Calculated properties

GGA-PBEsol gives 15R-ZnS (biaxially strained by +4.5% in the (0001) plane, cell otherwise fixed) (remark: doubtful: a label or description may not fit the structure that was computed) a theoretical smallest direct gap of 1.720 eV. In experiments on unstrained ZnS (β, F-43m), the band gap is 3.6 eV (0 K).
ωB97X predicts that Na2MgI4 (I4/mmm) has a theoretical smallest direct gap of 7.990 eV.
DFT-LDA predicts that B2PAs (I-42d, tetragonal) has a theoretical smallest direct gap of 1.433 eV.
HSE predicts that Cd3SnTe4 (I-42m, tetragonal) has a theoretical smallest direct gap of 2.026 eV and a hole mass (harmonic mean over directions) of 0.607 m_e.
HSE predicts that Cs2CaMgBi2 (P-4m2, tetragonal) has a theoretical smallest direct gap of 1.245 eV.
HSE predicts that NaCdAsO4 (I-4, tetragonal) has a theoretical smallest direct gap of 4.457 eV.
HSEsol predicts that Zn4STe3 (R3m, rhombohedral) has a theoretical smallest direct gap of 1.345 eV.
DFT-LDA gives PbSi7C8 (R3m, rhombohedral) (remark: doubtful: the gap is so narrow that the bands may be crossed or inverted) a theoretical smallest direct gap of 0.924 eV.
HSE predicts that Zn6Se2TeS3 (P1, triclinic) has a theoretical smallest direct gap of 2.561 eV.
GGA-PBEsol gives LaTaO4 (Cmc21, orthorhombic) (+1% strain applied along the [010] axis) a theoretical smallest direct gap of 3.524 eV.
mTASK gives alpha-SnSe (Pnma, orthorhombic) (+1.6% strain applied along the [100] axis) a theoretical smallest direct gap of 1.790 eV. Experimentally, unstrained SnSe (orthorhombic (GeS-type, Pnma)) has a smallest direct gap of 1.07 eV (single crystal, 20 K, photoreflectance).
revTPSS gives CaSnAs2O8 (C2/m, monoclinic) (lattice fixed to that of CaSnP2O8) a theoretical smallest direct gap of 3.210 eV.
r²SCAN predicts that Al6PAs5 (C222) (+1.5% biaxial strain in the (001) plane, other dimensions held) has a theoretical smallest direct gap of 1.747 eV.
MVS gives Ba3Hf2O7 (I4/mmm, tetragonal) ((100) in-plane biaxial strain of +0.75%) a theoretical smallest direct gap of 4.486 eV.
HSE06+D3(BJ) predicts that AgAuCl4 (C2/c) (-2% biaxial strain in the (001) plane) has a theoretical smallest direct gap of 1.909 eV, an energy relative to the unstrained cell of 1.264 meV/atom and a mean in-plane stress, positive in tension of -0.441 GPa.
DFT-LDA predicts that Al3P2As (Imm2, orthorhombic) (3 GPa) has a theoretical smallest direct gap of 1.424 eV.
HSE predicts that LiSrBi (P4/nmm, tetragonal) has a theoretical smallest direct gap of 1.219 eV.
HISS+SOC gives AuCuHgSiS4 (I-4) a theoretical smallest direct gap of 1.707 eV.
HSE predicts that AgNO3 (R3c, rhombohedral) has a theoretical smallest direct gap of 3.124 eV.
HSE gives chalcopyrite MgSiN2 (I-42d, tetragonal) ((001) in-plane biaxial strain of +1%) a theoretical smallest direct gap of 4.953 eV. Experimentally, MgSiN2 (Pna21) has a smallest direct gap of 6.35 eV (film, optical transmittance).
HSE predicts that BeZn3O4 (I-42m) (at 7.5 GPa) has a theoretical smallest direct gap of 3.509 eV.
SCAN0 gives CsLi2ScBr6 (R-3, rhombohedral) a theoretical smallest direct gap of 5.839 eV.
RS-DDH predicts that Zn2CdHgS3Se (Pm, monoclinic) ((001) in-plane biaxial strain of +1.2%) has a theoretical smallest direct gap of 1.610 eV.
GFN1-xTB (tight binding) gives 3R-MoS2 (R3m, rhombohedral) (2 GPa) (remark: doubtful: it relaxed to a cell whose proportions differ from the given one's by over 8%) a theoretical smallest direct gap of 1.463 eV.